Q: What does PBE give for sellaite (magnesium fluoride) (relaxed from the rutile structure)?
A: The mean high-frequency relative permittivity is 2.019, the zero-frequency electronic refractive index (directional average) is 1.421 and the birefringence (n_e − n_o) is 0.014.
As measured, MgF2 (P42/mnm) has an electronic permittivity of 1.91 (rutile), a refractive index of 1.378 (at 1000 nm, Kodak Irtran 1) and a size of the birefringence of 0.012 (single crystal, green light, optically positive).

Task: estimate the PBE result for cubic STO in Pm-3m ((001) biaxial strain, ε_∥ = +3%, ε_⊥ = 0).
Answer: mean high-frequency relative permittivity 6.336
In experiments on unstrained SrTiO3 (Pm-3m), the electronic permittivity is 5.8 (powder, infrared reflectivity fit).